Crystal; Symmetry; Case; measured; Method; Volume [Å³/atom]
tetragonal BaAl2PbO6; P4/mmm; -; -; MACE-MPA-0 (machine-learned potential); 12
tetragonal cesium silver indium bromide (Cs2AgInBr6); P4/mmm; -; -; PBEsol; 33
CsCl-type RhIn; Pm-3m; -; volume = 16.32 Å³/atom (diffraction); RPBE; 18
LaNiGa2; Cmmm; +3.6% uniaxial strain along [010]; -; PBE; 20
tetragonal strontium hydride bromide (SrHBr); P4/nmm; -; volume = 21.99 Å³/atom (diffraction); LDA; 20
cubic InPb; Pm-3m; -; -; r2SCAN; 29
ScInN2; R-3m; +1% biaxial strain in the (0001) plane; -; PBE; 12
tetragonal Co3Pt2Si10; I4/mmm; -1% biaxial strain in the (100) plane; -; r2SCAN; 14
tetragonal Sr2ScBiO6; P4/mmm; -; -; SevenNet-0 (machine-learned potential); 15
tetragonal Li2SrGa2; I4/mmm; -; -; PBEsol; 21
β-silicon nitride; -; +1.5% uniaxial strain along [0001]; unstrained Si3N4 (P63/m): volume = 10.39 Å³/atom (200 K, diffraction); PET-OMAD-S+D3(BJ) (machine-learned potential); 10
1T-niobium ditelluride; P-3m1; +1.5% biaxial strain in the (0001) plane; unstrained NbTe2 (C2/m): volume = 26.20 Å³/atom (diffraction); vdW-DF-C09; 27